Calculations on Al (space group Fm-3m) with revPBE+D3(BJ) yield a volume of 15 Å³ per atom. Experiment gives Al (Fm-3m) a volume of 16.60 Å³/atom (diffraction).

Calculations on rocksalt GeSe (space group Fm-3m) with PET-MAD-S 1.6 (machine-learned potential) yield a volume of 22 Å³ per atom. In experiments on GeSe (Pnma), the volume is 22.91 Å³/atom (diffraction).